First-principles data

formula & symmetry & system & method & result & experiment \\
\hline
Bi2Ag2Ba & #129 & - & r2SCAN+rVV10 & atomic volume 28.9 Å³ per atom & - \\
Al2LaSi2 & #164 & - & PBEsol, at 300 K with vibrations & PBEsol volume at 300 K including vibrational effects 21.49 Å³ per atom & - \\
half-Heusler BiNiZr & - & - & GGA-PBEsol & electron-phonon resistivity at 300 K 50.4 micro-ohm cm & - \\
Zn2CaGe2 & #139 & element: Ca & PBEsol, harmonic & lowest Γ-point optical phonon frequency (PBEsol, negative if imaginary) -58 cm⁻¹; highest Γ-point phonon frequency without LO-TO splitting (PBEsol) 248 cm⁻¹; PBEsol-calculated frequency of the lowest-lying cell-doubling phonon (negative for an unstable mode) -23 cm⁻¹; most negative phonon frequency (PBEsol, 0 if no imaginary modes) -58 cm⁻¹; ω_max (PBEsol phonons) 248 cm⁻¹ & - \\
baddeleyite-type NbON & #14 & - & DD-r2SCANH with spin-orbit coupling & DD-r2SCANH minimum direct gap minus fundamental gap 0.13 eV & - \\
akimotoite (MgSiO3) & R-3 & - & HSE & magnetic moment 0.00 Bohr magnetons per atom & - \\
MgSrAsH & #156 & temperature: 300 & self-consistent phonons (a learned potential corrected by r2SCAN, on DFT's structure as the potential relaxed it when warm) & static ω_min in the supercell (SCPH, r2SCAN-corrected ML potential, T = 300 K) 40 cm⁻¹; static frequency of the softest cell-doubling mode at 300 K (SCPH, r2SCAN-corrected potential) 67 cm⁻¹; static frequency of the lowest Γ-point optical phonon at 300 K from SCPH with an r2SCAN-corrected potential 93 cm⁻¹; lowest optical ω_static(Γ), if polar (SCPH, 300 K, r2SCAN-corrected MLP) 93 cm⁻¹; degree of anharmonicity at 300 K (SCPH, machine-learned potential corrected to r2SCAN) 0.30; volume at 300 K from SCPH with an r2SCAN-corrected machine-learned potential 20.70 Å³ per atom & - \\
CuHgSI & Pna21 & - & HSE & atomic volume 27.1 Å³ per atom & volume = 26.11 Å³/atom (diffraction) \\
K2TlAlS4 & I-4 & - & r²SCAN & volumetric mass density 3.31 g/cc; formation energy ΔE_cp relative to the most competing phases 38 meV per atom; cohesive energy (E_coh) 3.52 eV atom⁻¹ & - \\
AuHg2SbF6 & #146 & - & r2SCAN+rVV10, for the best-conducting or the mean polarisation & lowest plasmon energy (best-conducting or mean polarization) 3.28 eV & - \\
Rh5Sr2B4 & #69 & - & linear response in PBEsol & electron-phonon interaction constant λ 0.61 & - \\
Na2KB3O6 & #1 & - & r²SCAN & E_form -2.42 eV atom⁻¹ & - \\
SrCu2GeAs & I4mm & - & phonons alone in r2SCAN, at 300 K & r2SCAN electron mean free path at 300 K 11.3 nm & - \\
ZnHgBa2S4 & #4 & - & r²SCAN & E_form -1.51 eV atom⁻¹ & - \\
D023 Al3Hf & - & - & isotropic Eliashberg theory in r2SCAN & isotropic Eliashberg T_c (r2SCAN) 0.0 K & - \\
SbOBr & Pmn21 & - & r2SCAN+D4 & highest Γ-point phonon frequency without LO–TO splitting 573 cm⁻¹ & - \\